{"compound": "ZnSnS2", "space_group": "Pm", "method": "rVV10", "Hill-averaged shear modulus GH [GPa]": 15.27, "E_VRH [GPa]": 38.31}
{"compound": "In4SbAs2P", "space_group": "P-42m", "method": "PET-OMat-S (machine-learned potential)", "Hill-averaged shear modulus GH [GPa]": 24.32, "E_VRH [GPa]": 62.05, "second-order elastic constant C11 [GPa]": 67.57, "second-order elastic constant C12 [GPa]": 35.41, "second-order elastic constant C13 [GPa]": 35.43, "second-order elastic constant C33 [GPa]": 67.44}
{"compound": "FeTeSe", "space_group": "Pmn21", "method": "PBEsol", "Hill-averaged shear modulus GH [GPa]": 88.79, "E_VRH [GPa]": 214.5}
{"compound": "Sn2CGe", "space_group": "P3m1", "method": "PET-OMat-S (machine-learned potential)", "Hill-averaged shear modulus GH [GPa]": 26.41, "E_VRH [GPa]": 69.39, "second-order elastic constant C11 [GPa]": 91.22, "second-order elastic constant C12 [GPa]": 42.76, "second-order elastic constant C13 [GPa]": 43.55, "second-order elastic constant C33 [GPa]": 121.2}
{"compound": "PbGe4SiN8", "space_group": "C2/m", "method": "PET-OMat-S (machine-learned potential)", "Hill-averaged shear modulus GH [GPa]": 131.2, "E_VRH [GPa]": 317.2}
{"compound": "SnZn4SiO8", "space_group": "I-4", "method": "rigid-ion Morse (force field)", "Hill-averaged shear modulus GH [GPa]": 33.07, "E_VRH [GPa]": 90.93, "second-order elastic constant C11 [GPa]": 139.4, "second-order elastic constant C12 [GPa]": 100.3, "second-order elastic constant C13 [GPa]": 115.1, "second-order elastic constant C33 [GPa]": 163.8}
{"compound": "Ge3Si3N8", "space_group": "R3", "method": "MACE-MPA-0 (machine-learned potential)", "Hill-averaged shear modulus GH [GPa]": 118.2, "E_VRH [GPa]": 299.7, "second-order elastic constant C11 [GPa]": 394.8, "second-order elastic constant C12 [GPa]": 136.5, "second-order elastic constant C13 [GPa]": 110.7, "second-order elastic constant C33 [GPa]": 428.6}
{"compound": "Bi2Ba3O6", "space_group": "I4/mmm", "method": "MACE-MPA-0 (machine-learned potential)", "Hill-averaged shear modulus GH [GPa]": 34.48, "E_VRH [GPa]": 88.36, "second-order elastic constant C11 [GPa]": 143.3, "second-order elastic constant C12 [GPa]": 54.03, "second-order elastic constant C13 [GPa]": 28.50, "second-order elastic constant C33 [GPa]": 109.6}
{"compound": "BiRuO3", "space_group": "R3c", "method": "SevenNet-0 (machine-learned potential)", "remark": "doubtful: it relaxed to a cell whose proportions differ from the given one's by over 8%", "Hill-averaged shear modulus GH [GPa]": 26.53, "E_VRH [GPa]": 73.92, "second-order elastic constant C11 [GPa]": 179.2, "second-order elastic constant C12 [GPa]": 134.5, "second-order elastic constant C13 [GPa]": 94.52, "second-order elastic constant C33 [GPa]": 110.4}
{"compound": "rock-salt BaO", "space_group": "Fm-3m", "method": "rSCAN", "Hill-averaged shear modulus GH [GPa]": 39.35, "E_VRH [GPa]": 100.7, "second-order elastic constant C11 [GPa]": 137.3, "second-order elastic constant C12 [GPa]": 45.21, "second-order elastic constant C44 [GPa]": 35.41, "experimental value": "shear modulus 36 GPa (cubic, single crystal, 298 K, Hill average from single-crystal moduli), C11 126.14 GPa (rock salt, 298 K), C12 48.1 GPa (single crystal, 293 K, ultrasonic), C44 33.7 GPa (experimental value quoted from Madelung's handbook)"}
{"compound": "Ga2TeSe", "space_group": "P-6m2", "method": "PBE+D3(BJ)", "Hill-averaged shear modulus GH [GPa]": 19.16, "E_VRH [GPa]": 47.27, "second-order elastic constant C11 [GPa]": 80.81, "second-order elastic constant C12 [GPa]": 21.99, "second-order elastic constant C13 [GPa]": 11.98, "second-order elastic constant C33 [GPa]": 36.06}
{"compound": "Cd2RhV", "space_group": "Fm-3m", "method": "MACE-MPA-0 (machine-learned potential)", "Hill-averaged shear modulus GH [GPa]": 32.15, "E_VRH [GPa]": 86.98, "second-order elastic constant C11 [GPa]": 105.0, "second-order elastic constant C12 [GPa]": 95.32, "second-order elastic constant C44 [GPa]": 85.45, "Poisson's ratio νH in the Hill approximation": 0.353}
{"compound": "TiNiGeV", "space_group": "Pmn21", "method": "PET-OMat-S (machine-learned potential)", "Hill-averaged shear modulus GH [GPa]": 46.64, "E_VRH [GPa]": 126.5, "Poisson's ratio νH in the Hill approximation": 0.356, "longitudinal sound velocity vl (polycrystalline) [km/s]": 5.510, "transverse acoustic velocity vT in polycrystalline form [km/s]": 2.608, "Debye characteristic temperature from elastic data [K]": 363.1}
{"compound": "hexagonal close-packed nickel", "method": "PET-OMat-S (machine-learned potential)", "Hill-averaged shear modulus GH [GPa]": 77.28, "E_VRH [GPa]": 205.8, "second-order elastic constant C11 [GPa]": 327.6, "second-order elastic constant C12 [GPa]": 153.9, "second-order elastic constant C13 [GPa]": 127.0, "second-order elastic constant C33 [GPa]": 361.3, "experimental value": "Ni (Fm-3m): shear modulus 77 GPa; Ni (fcc, Fm-3m): Young's modulus 200 GPa (298 K)"}
{"compound": "ZrSrSi2", "space_group": "Amm2", "method": "PET-OMat-S (machine-learned potential)", "Hill-averaged shear modulus GH [GPa]": 39.13, "E_VRH [GPa]": 94.24, "Poisson's ratio νH in the Hill approximation": 0.204, "longitudinal sound velocity vl (polycrystalline) [km/s]": 4.987, "transverse acoustic velocity vT in polycrystalline form [km/s]": 3.040, "Debye characteristic temperature from elastic data [K]": 351.3}
{"compound": "Pt6Mo2W", "space_group": "C2/m", "method": "EAM (force field)", "Hill-averaged shear modulus GH [GPa]": 26.62, "E_VRH [GPa]": 76.51}
{"compound": "HfSi7C8", "space_group": "Pm", "method": "PET-OMAD-S+D3(BJ) (machine-learned potential)", "Hill-averaged shear modulus GH [GPa]": 125.3, "E_VRH [GPa]": 312.2, "Poisson's ratio νH in the Hill approximation": 0.246, "longitudinal sound velocity vl (polycrystalline) [km/s]": 9.065, "transverse acoustic velocity vT in polycrystalline form [km/s]": 5.260, "Debye characteristic temperature from elastic data [K]": 786.2}
{"compound": "Mg2FeB6", "space_group": "C2/m", "method": "MACE-MPA-0 (machine-learned potential)", "Hill-averaged shear modulus GH [GPa]": 118.9, "E_VRH [GPa]": 294.6, "Poisson's ratio νH in the Hill approximation": 0.239, "longitudinal sound velocity vl (polycrystalline) [km/s]": 9.888, "transverse acoustic velocity vT in polycrystalline form [km/s]": 5.792, "Debye characteristic temperature from elastic data [K]": 925.6}
{"compound": "AuCl", "space_group": "P42/ncm", "method": "LDA", "Hill-averaged shear modulus GH [GPa]": 8.38, "E_VRH [GPa]": 22.48, "second-order elastic constant C11 [GPa]": 39.15, "second-order elastic constant C12 [GPa]": 33.00, "second-order elastic constant C13 [GPa]": 17.08}
{"compound": "Bi4Sr3", "space_group": "Fdd2", "method": "SevenNet-0 (machine-learned potential)", "Hill-averaged shear modulus GH [GPa]": 6.82, "E_VRH [GPa]": 18.67, "Poisson's ratio νH in the Hill approximation": 0.369, "longitudinal sound velocity vl (polycrystalline) [km/s]": 2.159, "transverse acoustic velocity vT in polycrystalline form [km/s]": 0.984, "Debye characteristic temperature from elastic data [K]": 99.11}
{"compound": "NbVLi2O6", "space_group": "R-3", "system": "at the lattice parameters of Li2TaNbO6", "method": "PBE", "Hill-averaged shear modulus GH [GPa]": 83.80, "E_VRH [GPa]": 195.5, "second-order elastic constant C11 [GPa]": 198.3, "second-order elastic constant C12 [GPa]": 18.34, "second-order elastic constant C13 [GPa]": 56.86}
{"compound": "Nb2VHfN4", "space_group": "P2/m", "method": "PET-OMat-S (machine-learned potential)", "Hill-averaged shear modulus GH [GPa]": 120.5, "E_VRH [GPa]": 314.6, "Poisson's ratio νH in the Hill approximation": 0.305, "longitudinal sound velocity vl (polycrystalline) [km/s]": 6.861, "transverse acoustic velocity vT in polycrystalline form [km/s]": 3.634, "Debye characteristic temperature from elastic data [K]": 548.5}
{"compound": "cuprite-type Ag2O", "space_group": "Pn-3m", "method": "PBE", "Hill-averaged shear modulus GH [GPa]": 1.58, "E_VRH [GPa]": 4.69, "second-order elastic constant C11 [GPa]": 71.15, "second-order elastic constant C12 [GPa]": 67.88, "second-order elastic constant C44 [GPa]": 1.54, "Poisson's ratio νH in the Hill approximation": 0.489}
{"compound": "CoMnSc", "space_group": "Imma", "method": "PET-OMat-S (machine-learned potential)", "remark": "not the ground state", "Hill-averaged shear modulus GH [GPa]": 48.67, "E_VRH [GPa]": 130.3}
{"compound": "FeCo2Pt3Ni2", "space_group": "P4mm", "method": "MACE-MPA-0 (machine-learned potential)", "Hill-averaged shear modulus GH [GPa]": 86.74, "E_VRH [GPa]": 229.1, "second-order elastic constant C11 [GPa]": 364.5, "second-order elastic constant C12 [GPa]": 109.2, "second-order elastic constant C13 [GPa]": 182.8, "second-order elastic constant C33 [GPa]": 246.1}
{"compound": "TiGeO4", "space_group": "Cmmm", "system": "5 GPa", "method": "PBEsol", "Hill-averaged shear modulus GH [GPa]": 120.1, "E_VRH [GPa]": 310.9}
{"compound": "zinc-blende SiGe", "space_group": "F-43m", "method": "PET-OMat-S (machine-learned potential)", "Hill-averaged shear modulus GH [GPa]": 53.24, "E_VRH [GPa]": 128.3, "second-order elastic constant C11 [GPa]": 125.0, "second-order elastic constant C12 [GPa]": 46.09, "second-order elastic constant C44 [GPa]": 65.08}
{"compound": "SnCuAg2", "space_group": "P-6m2", "method": "PET-MAD-S 1.6 (machine-learned potential)", "Hill-averaged shear modulus GH [GPa]": 18.08, "E_VRH [GPa]": 50.53, "second-order elastic constant C11 [GPa]": 103.7, "second-order elastic constant C12 [GPa]": 74.31, "second-order elastic constant C13 [GPa]": 66.39, "second-order elastic constant C33 [GPa]": 119.4}
{"compound": "Pb5SSe4", "space_group": "I4/mmm", "method": "PBEsol", "Hill-averaged shear modulus GH [GPa]": 30.65, "E_VRH [GPa]": 77.52, "second-order elastic constant C11 [GPa]": 94.11, "second-order elastic constant C12 [GPa]": 58.02, "second-order elastic constant C13 [GPa]": 12.38}
{"compound": "BiPd2Y2Sb", "space_group": "R3m", "method": "PET-OMat-S (machine-learned potential)", "Hill-averaged shear modulus GH [GPa]": 41.31, "E_VRH [GPa]": 106.2, "second-order elastic constant C11 [GPa]": 139.6, "second-order elastic constant C12 [GPa]": 55.24, "second-order elastic constant C13 [GPa]": 52.24, "second-order elastic constant C33 [GPa]": 142.4}
{"compound": "KMgSb", "space_group": "P4/nmm", "method": "PET-OMat-S (machine-learned potential)", "Hill-averaged shear modulus GH [GPa]": 13.95, "E_VRH [GPa]": 34.52, "second-order elastic constant C11 [GPa]": 50.82, "second-order elastic constant C12 [GPa]": 7.60, "second-order elastic constant C13 [GPa]": 12.56, "second-order elastic constant C33 [GPa]": 32.43}
{"compound": "Ga2AlP3", "space_group": "P3m1", "method": "SevenNet-l3i5 (machine-learned potential)", "Hill-averaged shear modulus GH [GPa]": 40.15, "E_VRH [GPa]": 102.7, "second-order elastic constant C11 [GPa]": 139.1, "second-order elastic constant C12 [GPa]": 51.09, "second-order elastic constant C13 [GPa]": 42.00, "second-order elastic constant C33 [GPa]": 150.1}